DFT results

Heusler GaNi₂Zr (Fm-3m) was studied in PBE, where its mass density equals 8.07 g/cc, its energy relative to competing phases equals 17 meV per atom, its E_coh equals 5.12 eV per atom and its N(EF) equals 0.85 per eV per atom.
Within an estimate of Eu²⁺'s light (r²SCAN+U ΔSCF and a learned potential's force constants, scaled to measurement), LiSrF3 (Pm-3m) is found to have a predicted 5d → 4f emission energy Eem of Eu²⁺ of 3.38 eV.
Within r2SCAN, a (110) slab of CsCl-type BeRh is found to have a WF of 4.9 eV.
Within r2SCAN, FN₃Ta₂ (C2/m) is found to have an optical dielectric constant of 6.81, a wavenumber of the lowest optical phonon at the Γ point of 71 cm^-1 and a max. Gamma-point phonon frequency (incl. LO/TO splitting) of 1009 cm^-1.
sulvanite Cu3NbSe4 (P-43m) was studied in HSE06, where its computed direct gap Eg^dir equals 2.70 eV. Experimentally, it has a smallest direct gap of 2.45 eV (powder, optical absorption).
β-CdO₄U was studied in r²SCAN+rVV10, where its formation enthalpy equals -2.7 eV per atom.
Within r2SCAN, NiY (Pm-3m) is found to have a total magnetic moment per atom of 0.0 Bohr magnetons per atom.
Within r2SCAN, HfIr₂MgSb₂ (P-4m2) is found to have a total magnetic moment per atom of 0.0 Bohr magnetons per atom.
Within r2SCAN, SrAl2Si2 (I4/mmm) is found to have a mass density of 3.08 g/cc, an E_coh of 3.96 eV per atom and a N(EF) of 0.143 per eV per atom.
rutile-type FeO₂ was studied in r²SCAN+U, where its volume equals 10 Å³/atom. Measurements on FeO2 (P1) find a volume of 14.21 Å³/atom (diffraction).
Within RPBE, a (021) slab of NbSbSnZr (P2₁) is found to have a RPBE adsorption energy of H of -0.70 eV.
Within DD-RSH-CAM with spin-orbit coupling, Ba₁₁F₄Se₆Te₃ (R-3m) is found to have a computed bandgap energy of 2.5 eV.
Within r²SCAN+rVV10, Cl₅Cs₃ISc (C2/c) is found to have a volume of 35 Å³/atom.
Si: the Si(001) surface with 1 As, 1 Si and 2 H added, structure d46e4f was studied in r2SCAN, where its E − E_initial equals -3.33 eV.
The (1-10) surface of Nd3AlTi3O12 (P1) was studied in r2SCAN, where its γ_surf equals 1.3 J/m2.
B₂ClCo₂Pr₂ (I4/mmm) was studied in r2SCAN, where its mass density equals 6.57 g/cc, its energy relative to competing phases equals 29 meV per atom and its N(EF) equals 0.45 per eV per atom.